Calculated properties

## monoclinic Au₂CoRh (C2/m, no. 12)
PBEsol results
computed band gap: 0.0 eV

## zinc-blende aluminum arsenide (F-43m, no. 216)
PBE results
average electronic part of the relative permittivity: 9.540
measured: electronic permittivity = 8.16

## Na2GaBC2 (P-6m2)
PBEsol results
cell length c: 8.606 Å
density: 3.347 g/cm³

## monoclinic Ti₂NbHfO₈ (Cm, no. 8), -0.8% biaxial strain in the (100) plane
r²SCAN results
remark: doubtful
mean density of states in a window of roughly ±0.4 eV centred on EF: 0.294 states/eV per atom

## trigonal ReSnS₃Se (P3m1, no. 156), -1.5% biaxial strain in the (0001) plane
PBE+D3(BJ) results
unit-cell edge length a: 3.394 Å
cell length c: 23.85 Å
density: 6.702 g/cm³
⟨dNN⟩: 2.506 Å
shortest bond length from S to its first coordination sphere: 2.402 Å
longest S bond length in the first coordination shell: 2.571 Å

## rhombohedral Al₂Cu₄AgNi (R3m, no. 160)
PET-OMat-S (machine-learned potential) results
E_f: -0.2 eV per atom

## Ta5W2C7 (R-3m), at 2.5 GPa
PET-OMAD-S (machine-learned potential) results
cell volume per atom: 11 Å³ per atom

## orthorhombic AlGa₃As₄ (Pmm2, no. 25), +2% biaxial strain in the (100) plane
MS2 results
electron effective mass: 0.07 m₀

## tetragonal MoHfS₅ (I4mm, no. 107)
PET-OMat-S (machine-learned potential) results
remark: without LO-TO splitting
highest optical phonon frequency at Γ: 490 cm⁻¹

## cubic AgTe₃ (Im-3m, no. 229), -0.75% uniaxial strain along [111]
LDA results
cell volume per atom: 27 Å³ per atom
measured: unstrained AgTe3 (R3m): volume = 28.44 Å³/atom (diffraction)

## PdPtSi (P-62m)
PET-OMat-S (machine-learned potential) results
GH: 52.03 GPa
VRH Young's modulus: 142.9 GPa
C11: 267.9 GPa
C12: 188.8 GPa
C13: 153.5 GPa
C33: 206.8 GPa

## Ba3TaTi2O9 (P4/mmm), +2% uniaxial strain along [110]
MACE-MPA-0 (machine-learned potential) results
cell volume per atom: 14 Å³ per atom

## wurtzite cadmium telluride (P6₃mc, no. 186), +2% biaxial strain in the (11-20) plane
PBE0 results
computed band gap: 1.9 eV
measured: CdTe (P63mc): band gap = 1.47 eV (film, UV-Vis absorption)

## cubic PbAg₂ (Fm-3m, no. 225)
RPBE results
remark: doubtful
mean density of states in a window of roughly ±0.2 eV centred on EF: 0.396 states/eV per atom

## WC-type niobium nitride, at 9 GPa
r²SCAN results
cell volume per atom: 11 Å³ per atom
measured: NbN (P-6m2) at ambient pressure: volume = 10.44 Å³/atom (diffraction)

## hexagonal VN (vanadium nitride) (P6₃/mmc, no. 194), +1% biaxial strain in the (0001) plane
GFN1-xTB (tight binding) results
strain energy per atom: 1.656 meV/atom
average in-plane normal stress (+ tensile, − compressive): 2.350 GPa

## ScInSe2Te (R3m), on the lattice of ScGaSe2Te
LDA results
remark: doubtful
mean density of states in a window of roughly ±0.2 eV centred on EF: 0.184 states/eV per atom

## orthorhombic NbVO₄ (Cmmm, no. 65)
SCAN results
net magnetic moment μ: 0.3 μB per atom

## hexagonal AlAg₃Na (P6/mmm, no. 191)
PW91 results
E_f: -0.1 eV per atom

## BiInSe3, sheet, +2.4% uniaxial strain in its plane, at right angles to a shortest lattice vector
PBE results
unit-cell edge length a: 4.048 Å
unit cell dimension b: 7.285 Å
⟨dNN⟩: 2.794 Å
distance between the outermost atomic planes: 6.774 Å
shortest bond length from Se to its first coordination sphere: 2.731 Å
longest Se bond length in the first coordination shell: 3.166 Å

## AlIn3O6 (R-3)
LDA results
electron effective mass: 0.22 m₀

## Li2LaIn (Fm-3m)
PBE results
E_f: -0.3 eV per atom

## rhombohedral Ga₂Se₂Te (R-3m, no. 166), on the lattice of Sb2Se2Te
LDA results
mean density of states in a window of roughly ±0.2 eV centred on EF: 0.438 states/eV per atom

## cubic Pb₃CdCs₄Br₁₂ (Im-3m, no. 229)
PBEsol results
remark: doubtful
harmonic mean of the directional hole effective masses: 0.295 m₀

## cubic RuGe (Pm-3m, no. 221)
PBE results
bulk modulus: 212 GPa

## WS₂ (tungsten disulfide), two-dimensional (2D) nanosheet, -0.5% biaxial strain in its plane
Stillinger-Weber (force field) results
strain energy per atom: 0.693 meV/atom
mean in-plane 2D stress (positive = tensile): -0.797 N/m

## rhombohedral WSSe (R3m, no. 160)
PBE+D3(BJ) results
bulk modulus: 62 GPa

## CsCl-type RhMg (Pm-3m)
r²SCAN results
remark: doubtful
mean magnitude of the group velocity on the Fermi surface: 7.442 10⁵ m/s

## rhombohedral NiO (nickel oxide) (R-3m, no. 166), -1.2% uniaxial strain along [0001]
rigid-ion Morse (force field) results
strain energy per atom: 1.201 meV/atom
uniaxial tensile stress (negative in compression): -3.461 GPa

## orthorhombic Al₂Cu₄NbTi (Pmm2, no. 25)
PET-OMat-S (machine-learned potential) results
cell volume per atom: 14 Å³ per atom

## RuCo2Ni2Si10 (R3m)
PET-OMat-S (machine-learned potential) results
cell volume per atom: 13 Å³ per atom

## hexagonal diamond silicon
PBEsol results
computed minimum direct band gap: 0.960 eV
measured: Si (Fd-3m): smallest direct gap = 3.5 eV (298 K, at zone centre)